Simulation summary

We ran DFT (PBE) on a hafnium dopant on an yttrium site (Hf_Y) (next to 1 Co) in rhombohedral Y₂CoAgBi₂ in R3m (1 in 8) (remark: doubtful: it includes the strain energy of another functional's geometry) and found that its substitution energy is 1.61 eV. When NaCl-type HfC(110) (11.3 Å film) is calculated with DFT (PBE), the work function Φ is 3.60 eV. In the lab, HfC (Fm-3m) shows a work function of 4.63 eV. When orthorhombic ordered Mg₀.₅Zn₀.₅O in Pmmn is calculated with DFT (PBEsol), the a-axis lattice constant is 3.008 angstrom, the unit-cell edge length b is 4.241 angstrom, the lattice constant c is 5.987 angstrom, the volumetric mass density is 5.292 g/cc, the average nearest-neighbour interatomic distance is 2.105 angstrom and the shortest interatomic contact is 2.099 angstrom. When an antimony dopant on a germanium site (Sb_Ge) in monoclinic GeSi₂O₆ in C2 (1 in 4) is calculated with DFT (PBE), the calculated largest eigenvalue gap in the neighborhood of the Fermi level is 2.360 eV and the calculated energy gap between occupied and unoccupied states is 0.685 eV.